Calculated properties

| Formula | Symmetry | Case | Theory | Remark | Result | observed |
|---|---|---|---|---|---|---|
| PtN2 | Pa-3 | interstitial Ne | DFT (r2SCAN) | - | binding energy of a single interstitial Ne atom -9.50 eV; effective volume of one added neon atom 13.8 Å^3; change in total cell magnetisation on addition of one neon atom 0.00 μB | - |
| YInSe<sub>3</sub> | R3m | - | r2SCAN+rVV10 | - | interlayer sliding barrier 2.77 meV/Å²; barrier height for layer gliding (at the higher-barrier gap where there are two) 2.77 meV/Å² | - |
| HgBiSb (11-20) surface | P3m1 | - | DFT (r2SCAN) | - | workfunction 4.13 eV | - |
| SrSnO<sub>3</sub> | P6<sub>3</sub>/mmc | - | DFT (r2SCAN) | - | bulk modulus B 116 GPa | - |
| BaYCuS<sub>3</sub> | Cmcm | - | r2SCAN+rVV10 | - | bulk modulus B 62 GPa | - |
| LaMnSbO<sub>6</sub> | P312 | - | r2SCANh | - | maximum local magnetic moment 2.58 μB; magnetisation μ<sub>0M</sub> 0.00 T; lowest energy among non-FM spin configurations, referenced to FM -2 meV per magnetic atom | - |
| BiTi<sub>2</sub>O<sub>6</sub> | P-31m | - | DFT (r2SCAN) | - | weighted surface energy γ̄ (Wulff shape) 0.733 J/m^2; flatness of the crystal's equilibrium form 1.7; elongation of the Wulff shape 1; ECS sphericity 0.89; formation energy at a particle size of 5 nm -2.496 eV/atom | - |
| Al<sub>2</sub>Se<sub>3</sub> | R-3m | - | hybrid DFT (HSE06) | - | calculated smallest direct band-gap energy E<sub>g</sub>,dir 1.85 eV | Al2Se3 (wurtzite, P63mc): band gap = 3.1 eV (298 K) |
| Ca3SnTe4 | P4/mmm | - | DFT-PBEsol | - | V/N 31.3 Å³/atom | - |
| CaCdO<sub>2</sub> | P4/mmm | - | hybrid DFT (HSE06) | - | calculated smallest direct band-gap energy E<sub>g</sub>,dir 2.79 eV | Cd0.5Ca0.5O (alloy, Fm-3m): optical gap = 2.83 eV |
| ZrMoO<sub>5</sub> | C2/c | cobalt in an interstitial position | the study of a defect (r2SCAN, against HSE06's band edges) | - | E<sub>f</sub>(defect) at E<sub>F</sub> = (E<sub>V</sub> + E<sub>C</sub>)/2 for the most favorable chemical potentials -0.79 eV; midgap interstitial formation energy E<sub>form</sub> relative to the elemental phase -1.85 eV | - |
| YTaPt<sub>6</sub> | P4/mmm | beryllium in an interstitial position | DFT (r2SCAN) | - | binding energy of a single interstitial Be atom -0.98 eV; effective volume of one added beryllium atom 11.5 Å^3; change in total cell magnetisation on addition of one beryllium atom 0.00 μB | - |
| Tm<sub>3</sub>Mg<sub>2</sub>Al | P4/mmm | - | DFT (r2SCAN) | - | ρ 6.51 g/cm³; E<sub>compound</sub> − E<sub>competing</sub> phases 14 meV atom⁻¹; electronic density of states at the Fermi level N(E<sub>F</sub>) 0.71 per eV per atom | - |
| Ru<sub>2</sub>SeS<sub>3</sub> | P2<sub>1</sub> | - | r2SCAN+rVV10 | - | formation energy -0.67 eV/atom | - |
| MgCdZn<sub>2</sub>O<sub>4</sub> | I-42m | - | r2SCAN+rVV10 | - | bulk modulus B 134 GPa | - |
| YZrRu<sub>2</sub> (212) surface | P4/mmm | - | DFT-PBEsol | - | workfunction 3.48 eV | - |
| Ba<sub>8</sub>Sr<sub>7</sub>Bi<sub>8</sub>In<sub>8</sub>TiO<sub>48</sub> (010) surface | P1 | - | DFT (r2SCAN) | may be polar | surface energy per unit area 0.95 J/m^2 | - |
| Cu<sub>15</sub>AgGa<sub>4</sub> | P4/mmm | - | DFT (r2SCAN) | - | ρ 9.05 g/cm³; E<sub>compound</sub> − E<sub>competing</sub> phases 31 meV atom⁻¹; cohesive energy (E<sub>coh</sub>) 3.68 eV/atom; electronic density of states at the Fermi level N(E<sub>F</sub>) 0.31 per eV per atom | - |
| sulvanite-type Cu<sub>3</sub>VTe<sub>4</sub> | - | neutral tellurium monovacancy | r2SCAN+rVV10 | - | net magnetic moment of the vacancy supercell relative to the pristine supercell 0.00 μB | - |
| Er<sub>2</sub>RhAl<sub>4</sub>Ge<sub>2</sub> (001) surface | I4/mmm | - | DFT (r2SCAN) | - | r2SCAN E<sub>ad</sub>(OH) -1.91 eV; energy of chlorine adsorption with the regularized-restored SCAN (r²SCAN) functional -2.61 eV; r2SCAN adsorption energy of Cl relative to that of OH -0.695 eV | - |
| HgAlSbTe | R3m | - | DFT (r2SCAN) | - | ε<sub>∞</sub> (r2SCAN) 11.57 | - |
| Pt<sub>5</sub>PbSi (001) surface | P4/mmm | sites: 1 | RPA, on RPBE's structures | - | RPA adsorption energy of O 1.20 eV | - |
| blossite (Cu<sub>2</sub>V<sub>2</sub>O<sub>7</sub>) | - | - | DFT (r2SCAN) | - | formation energy -1.88 eV/atom | - |
| In<sub>2</sub>BiSb | P-4m2 | - | r2SCAN+rVV10 | - | elongation of the Wulff shape 1.02; flatness of the crystal's equilibrium form 1; weighted surface energy γ̄ (Wulff shape) 0.495 J/m^2; formation energy at a particle size of 5 nm 0.027 eV/atom; ECS sphericity 0.94 | - |
| Sr3Al8 | Immm | - | DFT (r2SCAN) | - | ρ 2.90 g/cm³; E<sub>compound</sub> − E<sub>competing</sub> phases 19 meV atom⁻¹; cohesive energy (E<sub>coh</sub>) 3.37 eV/atom; electronic density of states at the Fermi level N(E<sub>F</sub>) 0.42 per eV per atom | - |
| Ba<sub>2</sub>(C<sub>3</sub>O<sub>3</sub>N<sub>3</sub>)(OCN) | P-1 | - | hybrid DFT (HSE06) | - | V/N 14.9 Å³/atom | volume = 13.70 Å³/atom (293 K, diffraction) |
| CuSbSe | Pnma | - | DFT (r2SCAN) | - | formation energy -0.17 eV/atom | - |
| Y<sub>5</sub>Ga<sub>3</sub> (10-10) surface | P6<sub>3</sub>/mcm | - | DFT (r2SCAN) | - | surface energy per unit area 1.14 J/m^2 | - |
| Lu<sub>2</sub>ScNiC<sub>4</sub> | Immm | - | DFT (r2SCAN) | - | ρ 8.65 g/cm³; E<sub>compound</sub> − E<sub>competing</sub> phases 64 meV atom⁻¹; cohesive energy (E<sub>coh</sub>) 6.41 eV/atom; electronic density of states at the Fermi level N(E<sub>F</sub>) 0.25 per eV per atom | - |
| HfRe<sub>2</sub> (10-11) surface | P6<sub>3</sub>/mmc | - | DFT (r2SCAN) | - | workfunction 3.65 eV | - |
| Cs<sub>2</sub>TeO<sub>2</sub>F<sub>4</sub> | I4/mmm | - | r2SCAN+rVV10 | - | ρ 4.45 g/cm³; E<sub>compound</sub> − E<sub>competing</sub> phases 12 meV atom⁻¹; cohesive energy (E<sub>coh</sub>) 3.77 eV/atom | - |
| CaIn<sub>2</sub>P<sub>2</sub> | P6<sub>3</sub>/mmc | - | DFT (r2SCAN) | - | G-modulus 40 GPa; Young's modulus (Y) 98 GPa | - |